Ge2Si (C2/m, #12), at 8 GPa
functional: Tersoff (force field)
mean atomic volume: 20 Å³ per atom

KLaPdO3 (C2/m, #12), +1.6% biaxial strain in the (010) plane
functional: SevenNet-l3i5 (machine-learned potential)
mean atomic volume: 17 Å³ per atom
observed: unstrained KLaPdO3 (C2/m): volume = 15.97 Å³/atom (294 K, diffraction)

Co2AgAu (P-6m2, #187)
functional: MACE-MPA-0 (machine-learned potential)
mean atomic volume: 15 Å³ per atom

W4S3Se5 (P3m1), +3% biaxial strain in the (0001) plane
functional: PBE+D3(BJ)
mean atomic volume: 20 Å³ per atom

SnSi4C5 (R3m, #160), +1.5% biaxial strain in the (10-10) plane
functional: PET-MAD-S 1.6 (machine-learned potential)
mean atomic volume: 12 Å³ per atom

Fe6AlAsN2 (I-42m)
functional: GGA-PBE
mean atomic volume: 10 Å³ per atom

VMo3S6Se2 (Pm, #6)
functional: PBE+D3(BJ)
mean atomic volume: 18 Å³ per atom

cubic SrTiO3 (Pm-3m), -1.6% biaxial strain in the (001) plane
functional: GGA-PBEsol
mean atomic volume: 12 Å³ per atom
observed: unstrained SrTiO3 (Pm-3m): volume = 11.85 Å³/atom (diffraction)

MnSe2 (Pa-3), +3% biaxial strain in the (001) plane
functional: MACE-MPA-0 (machine-learned potential)
remark: not the ground state
mean atomic volume: 20 Å³ per atom

YScInN3 (P3m1, #156)
functional: PET-OMat-S (machine-learned potential)
mean atomic volume: 13 Å³ per atom

rock-salt LuBi (Fm-3m), +0.8% uniaxial strain along [111]
functional: MACE-MPA-0 (machine-learned potential)
mean atomic volume: 30 Å³ per atom

8H-ZnS, -1.5% uniaxial strain along [0001]
functional: Stillinger-Weber (force field)
mean atomic volume: 20 Å³ per atom
observed: unstrained ZnS (8-layer polytype, P63mc): volume = 19.71 Å³/atom (diffraction)

Bi2CuO4 (I4/mmm, #139)
functional: GGA-PBE
mean atomic volume: 14 Å³ per atom
observed: Bi2CuO4 (P4/ncc): volume = 14.96 Å³/atom (2 K, diffraction)

Sr2SnTiO6 (Fm-3m, #225), -1.2% uniaxial strain along [110]
functional: GGA-PBEsol
mean atomic volume: 13 Å³ per atom

MnGe4Se2Te3 (I4mm, #107), -1% uniaxial strain along [001]
functional: GGA-PBE
mean atomic volume: 25 Å³ per atom

Al2PAs (Cm, #8)
functional: PW91
mean atomic volume: 22 Å³ per atom

Au2Ni3Sn2 (Cm, #8)
functional: DFT-LDA
mean atomic volume: 16 Å³ per atom

Sr2MgB2Se6 (C2/m, #12)
functional: WC
mean atomic volume: 24 Å³ per atom

BaWO3 (Pm-3m)
functional: DFT-LDA
mean atomic volume: 13 Å³ per atom

Fe3AlH (Pm-3m, #221)
functional: GGA-PBEsol
mean atomic volume: 10 Å³ per atom

SnSi7C5Ge3 (Pm)
functional: DFT-LDA
mean atomic volume: 14 Å³ per atom

TiCoNiSi6 (P3m1, #156), +2% uniaxial strain along [11-20]
functional: PET-OMat-S (machine-learned potential)
mean atomic volume: 14 Å³ per atom

Ba2FeMoSe6 (I4/m, #87), at 3 GPa
functional: GGA-PBEsol
remark: doubtful
mean atomic volume: 23 Å³ per atom

AgMnSi (F-43m, #216)
functional: GGA-PBE
mean atomic volume: 18 Å³ per atom